DFT results

Formula	Space group	System	Method	Result	lab value
tetragonal Li8Si	I4/mmm, No. 139	-	r²SCAN+rVV10	N(E) within ~0.2 eV of EF 0.283 states/eV per atom	-
tetragonal Co2FeNPt	P4/mmm, No. 123	at 3 gigapascals	PBEsol	net spin moment 1.17 μB/atom	-
Hf4GaSe8	F-43m	-	PBEsol	K0 59 GPa	-
C14H20CuF12N2O2	P2/c	-	PBEsol+D3	net spin moment 0.02 μB/atom	-
orthorhombic CoCu3	Cmmm, No. 65	-	PBEsol	mass density 9.357 g/cc; average nearest-neighbor distance 2.445 Å; cell parameter a 5.045 Å; unit-cell edge length b 7.181 Å; lattice constant c 2.445 Å; average distance from the Cu site to its 12 nearest neighbors 2.502 Å	-
tetragonal ZnTe (zinc telluride)	I4/m, No. 87	-	PET-OMAD-S (machine-learned potential)	cell volume per atom 33.5 Å3/atom	ZnTe (F-43m): volume 28.22 Å³/atom (diffraction)
trigonal Al5As4GaSb2	P3m1, No. 156	-	MACE-MPA-0 (machine-learned potential)	heat of formation -0.33 eV/atom	-
hexagonal Ag2F6U	P-62m, No. 189	-	GAM	K0 60 GPa	-
rhombohedral Ba2NiO6Pt	R-3, No. 148	fixed Sr2PtNiO6 cell	PBEsol	N(E) within ~0.2 eV of EF 0.836 states/eV per atom; spin polarisation of the electronic states near the Fermi level -13.91 %; highest spin moment of any atom 0.665 Bohr magnetons	-
Ti4MoIr3	I4/mmm	-	PBEsol	cell volume per atom 14.6 Å3/atom	-
rhombohedral CuLa2O6Pd	R-3, No. 148	-	vdW-DF-C09	N(E) within ~0.2 eV of EF 0.461 states/eV per atom	-
purple plague (AuAl2)	Fm-3m	+2% biaxial strain in the (111) plane, other dimensions held	r2SCAN	average nearest-neighbor distance 2.623 Å; d_min(Au–first shell) 2.623 Å; maximum first-shell bond length around gold 2.639 Å	-